With GW (G0W0@HSE06), we obtain for Ga3BP4 (P-4m2) (+0.75% biaxial strain in the (001) plane) a calculated bandgap of 1.65 eV.

With HSE06, we obtain for CsRbLiInH6 (P3m1) a calculated bandgap of 2.59 eV.

Calculations on InGaAlN3 (P3m1) (ε_biax = -3% in the (11-20) plane, all other strains zero) with SCAN+rVV10 yield a calculated bandgap of 1.32 eV.

With evGW@r2SCAN, we obtain for SiC (P42/mnm) (-2% uniaxial strain along [100]) a calculated bandgap of 3.24 eV. Experiment gives unstrained SiC (α, P63mc) a band gap of 3.03 eV (0 K, indirect).

Calculations on Sr2Ru2NiIrAs4 (C222) (ε_biax = -3.6% in the (010) plane, all other strains zero) with HISS yield a calculated bandgap of 0.00 eV.

Calculations on Si2Te (Cmcm) (at 2 GPa) with HSE12s yield a calculated bandgap of 0.00 eV.

With RS-DDH, we obtain for YAgGe2S4 (P2/m) a calculated bandgap of 0.97 eV.

Calculations on Ca4N2HCl (R-3m) with HSE06 yield a calculated bandgap of 3.27 eV.

With PBEsol, we obtain for Y3GaO6 (Cmc21) (at 8 GPa) a calculated bandgap of 3.89 eV. Measurements on Y3GaO6 (Cmc21) at ambient pressure find a band gap of 5.49 eV (powder, UV-visible absorption).

Calculations on SrClBr (R-3m) (biaxially strained by +1% in the (11-20) plane) with B3PW91 yield a calculated bandgap of 6.21 eV.

Calculations on Mg2Zn4Se3Te3 (P3m1) with HSE06 yield a calculated bandgap of 1.60 eV.

With PBE0, we obtain for ScAgSSe (Cm) a calculated bandgap of 2.32 eV.

With HSE06, we obtain for Cs2KCu3As2 (R-3m) a calculated bandgap of 2.05 eV.

Calculations on Ge2SeS (Pmc2_1) with r2SCANh yield a calculated bandgap of 1.66 eV. Experiment gives Ge2SeS (alloy, Pnma) a band gap of 1.28 eV (optical absorption).

Calculations on BaSrAsI (R3m) with vdW-DF2 yield a calculated bandgap of 1.43 eV.

With HSE03, we obtain for Sr5CaAg4Zn2 (C2/m) a calculated bandgap of 0.00 eV.

With HISS, we obtain for Ta4NbMoC3 (P3m1) a calculated bandgap of 0.00 eV.

Calculations on ZrPt2Se6 (P-3m1) (at 8 GPa) with HSE06+D3(BJ) yield a calculated bandgap of 0.00 eV.

Calculations on Mg3BN3 (P4/mmm) (-3% biaxial strain in the (001) plane) with mBJ yield a calculated bandgap of 1.48 eV.

With rMGGAC, we obtain for Cs4TlBr5 (I4) a calculated bandgap of 4.46 eV.

With HSEsol, we obtain for NiBi2 (C2/m) (at 0.5 GPa) a calculated bandgap of 0.00 eV.

Calculations on Mo6BGe2 (P-31m) with r²SCAN yield a calculated bandgap of 0.00 eV.

With LDA, we obtain for Ba2SrMnReO8 (R3m) a calculated bandgap of 0.00 eV.

Calculations on Sr3SeO6 (R-3) (on the lattice of Ba3SeO6) with rev-vdW-DF2 yield a calculated bandgap of 1.90 eV.

Calculations on TaV7W2Cr2 (I4mm) with HSE06 yield a calculated bandgap of 0.00 eV.

Calculations on gallium(II) sulfide (R-3m) (-1% axial strain in the [11-20] direction) with HSE06+D3(BJ) yield a calculated bandgap of 2.41 eV. Measurements on GaS (3-layer polytype, R-3m) find a band gap of 2.55 eV (film, room-temperature photoluminescence).

With optB88-vdW, we obtain for HfWZr2C4 (Pmmm) a calculated bandgap of 0.00 eV.

With LAK, we obtain for Si (Ia-3) (+3.6% shear strain between [001] and [110]) a calculated bandgap of 0.00 eV. In experiments on unstrained Si (Ia-3), the band gap is 0.03 eV (far-infrared transmission).

With DD-PBE0+SOC, we obtain for Cs4Na2Li2Te3Se (Fmm2) a calculated bandgap of 3.35 eV.

Calculations on Cd2Zn5Te7 (R3m) with HSE06 yield a calculated bandgap of 1.79 eV.

Calculations on SrPbSO6 (P312) (at the lattice parameters of SrGeSO6) with HSE06 yield a calculated bandgap of 4.64 eV.

With evGW@r2SCAN, we obtain for LiHfPtIn (F-43m) a calculated bandgap of 1.56 eV.